Calculations on GaRuU (space group P-62m) with DFT-PBEsol yield a lattice parameter a of 6.685 Å, a unit-cell parameter c of 4.063 Å, a calculated density of 12.95 g/cm3, a mean nearest-neighbor separation of 2.669 Å and a minimum nearest-neighbour distance of 2.574 Å. In experiments on it, a = 7.076 Å (Fe2P type).

Calculations on MgNiSc (space group P4/mmm) with DFT (r2SCAN) yield a lattice parameter a of 3.190 Å, a unit-cell parameter c of 10.40 Å, a calculated density of 4.014 g/cm3, a mean nearest-neighbor separation of 2.755 Å and a minimum nearest-neighbour distance of 2.650 Å.

Calculations on LiMgFeO3 (space group C2) with DFT (r2SCAN) yield a lattice parameter a of 5.038 Å, a b of 8.945 Å and a unit-cell parameter c of 2.961 Å.

Calculations on zinc replacing silicon (site 2 of 3) in Ir3La2Si4Ti (space group C222) (1 of 12 replaced) with DFT (r2SCAN) yield a lattice parameter a of 5.925 Å, a b of 5.924 Å, a unit-cell parameter c of 10.40 Å, a mean distance between the dopant and its 4 nearest neighbours of 2.539 Å and a per-atom volume change ΔV/V_0 of 0.376 %.

With DFT (r2SCAN), we obtain for hafnium replacing scandium in AgSc2Zn (space group P4/mmm) (1 of 16 replaced) a lattice parameter a of 3.378 Å, a unit-cell parameter c of 6.702 Å, a mean distance between the dopant and its 14 nearest neighbours of 3.102 Å and a per-atom volume change ΔV/V_0 of -0.190 %.

Calculations on Ge2N2O (space group Cmc2_1) with DFT (r2SCAN) yield a lattice parameter a of 9.330 Å, a b of 5.775 Å and a unit-cell parameter c of 5.124 Å. Experiment gives Ge2N2O (Cmc21) a = 9.312, b = 5.755, c = 5.105 Å (time-of-flight neutron diffraction, on the paper's own axes).

With DFT-PBEsol, we obtain for Rb2NiAs2 (space group Cmcm) a lattice parameter a of 6.773 Å, a b of 14.16 Å, a unit-cell parameter c of 5.855 Å, a calculated density of 4.490 g/cm3, a mean nearest-neighbor separation of 2.746 Å and a minimum nearest-neighbour distance of 2.335 Å.

With r2SCAN+D3(BJ), we obtain for O substituting for F (site 4 of 6) in MgBi2F12 (space group P-1) (1 in 24) a lattice parameter a of 5.055 Å, a b of 5.452 Å, a unit-cell parameter c of 8.650 Å, a mean distance between the dopant and its 2 nearest neighbours of 2.109 Å and a per-atom volume change ΔV/V_0 of 0.407 %.

Calculations on Co substituting for Ni (site 1 of 4) in MgSc3Ni8 (space group Cm) (1 in 24) with DFT (r2SCAN) yield a lattice parameter a of 8.366 Å, a b of 4.831 Å, a unit-cell parameter c of 8.346 Å, a mean distance between the dopant and its 6 nearest neighbours of 2.401 Å and a per-atom volume change ΔV/V_0 of 0.246 %.

Calculations on Mg substituting for Ti in D022 TiAl3 (space group I4/mmm) (11.1% Mg) with DFT (r2SCAN) yield a lattice parameter a of 3.850 Å, a unit-cell parameter c of 8.529 Å, a mean distance between the dopant and its 12 nearest neighbours of 2.871 Å and a per-atom volume change ΔV/V_0 of 1.001 %.

Calculations on BaFeO4Sr (space group Cmcm) with DFT (r2SCAN) yield a lattice parameter a of 5.546 Å, a b of 12.72 Å and a unit-cell parameter c of 5.547 Å.

Calculations on Co substituting for Se (site 2 of 3) in ZrSe3 (space group P21/m) (1 in 24) with r2SCAN+rVV10 yield a lattice parameter a of 5.319 Å, a b of 3.761 Å, a unit-cell parameter c of 9.518 Å, a mean distance between the dopant and the closest atom of 2.345 Å and a per-atom volume change ΔV/V_0 of -1.893 %.

Calculations on Ge3Ni2RhSc3 (space group Amm2) with DFT (r2SCAN) yield a lattice parameter a of 3.900 Å, a b of 11.09 Å, a unit-cell parameter c of 6.548 Å, a calculated density of 6.721 g/cm3, a mean nearest-neighbor separation of 2.563 Å and an average bond length from Ge to its 9 closest atoms of 2.640 Å.

Calculations on KLiSe (space group P4/nmm) with DFT-PBEsol yield a lattice parameter a of 4.457 Å, a unit-cell parameter c of 7.189 Å, a calculated density of 2.907 g/cm3, a mean nearest-neighbor separation of 2.851 Å and an average bond length from Li to its 4 closest atoms of 2.625 Å. Experimentally, KLiSe (P4/nmm) has a = 4.517, c = 7.241 Å (Guinier X-ray powder diffraction).

Calculations on SrPd2Bi2 (space group P-1) with DFT-PBEsol yield a lattice parameter a of 4.748 Å, a b of 4.901 Å and a unit-cell parameter c of 10.70 Å.

Calculations on tin replacing aluminum (site 2 of 4) in Al8MgSr3 (space group R3m) (1 of 32 replaced) with DFT (r2SCAN) yield a lattice parameter a of 5.708 Å, a unit-cell parameter c of 28.68 Å, a mean distance between the dopant and its 6 nearest neighbours of 3.050 Å and a per-atom volume change ΔV/V_0 of 0.863 %.

Calculations on Ag3Pt13 (space group P-6m2) with DFT (r2SCAN) yield a lattice parameter a of 5.569 Å and a unit-cell parameter c of 9.286 Å.

With DFT (r2SCAN), we obtain for Br4KRb2Tl (space group P2/m) a lattice parameter a of 8.299 Å, a b of 4.798 Å and a unit-cell parameter c of 8.324 Å.

With DFT (r2SCAN), we obtain for scandium replacing indium (site 2 of 3) in ordered In0.5Ga0.5N (space group Pm) (1 of 6 replaced) a lattice parameter a of 5.820 Å, a b of 3.339 Å, a unit-cell parameter c of 8.235 Å, a mean distance between the dopant and its 4 nearest neighbours of 2.087 Å and a per-atom volume change ΔV/V_0 of -0.666 %.

Calculations on AgF4Mg (space group P2_1/c) with DFT (r2SCAN) yield a lattice parameter a of 5.490 Å, a b of 4.934 Å, a unit-cell parameter c of 5.519 Å, a calculated density of 4.763 g/cm3, a mean nearest-neighbor separation of 2.015 Å and an interaxial angle β in the conventional cell of 103.8 degrees.

Calculations on Ta substituting for Fe in hcp Fe (space group P63/mmc) (1 in 36) with DFT (r2SCAN) yield a lattice parameter a of 2.539 Å, a unit-cell parameter c of 4.409 Å, a mean distance between the dopant and its 12 nearest neighbours of 2.653 Å and a per-atom volume change ΔV/V_0 of 24.80 %.

With hybrid DFT (HSE06), we obtain for AgAlO2 (space group I-42d) a lattice parameter a of 4.988 Å, a unit-cell parameter c of 8.195 Å, a calculated density of 5.435 g/cm3, a mean nearest-neighbor separation of 1.923 Å and a minimum nearest-neighbour distance of 1.761 Å.

With DFT (r2SCAN), we obtain for Sb substituting for Ti (site 2 of 2) in D024 TiPd3 (space group P63/mmc) (1 in 12) a lattice parameter a of 5.524 Å, a unit-cell parameter c of 9.009 Å, a mean distance between the dopant and its 12 nearest neighbours of 2.816 Å and a per-atom volume change ΔV/V_0 of 0.853 %.

Calculations on silver replacing mercury (site 6 of 7) in Hg7Se3Te4 (space group Cm) (1 of 21 replaced) with DFT (r2SCAN) yield a lattice parameter a of 7.824 Å, a b of 4.516 Å, a unit-cell parameter c of 26.00 Å, a mean distance between the dopant and its 4 nearest neighbours of 2.704 Å and a per-atom volume change ΔV/V_0 of -0.751 %.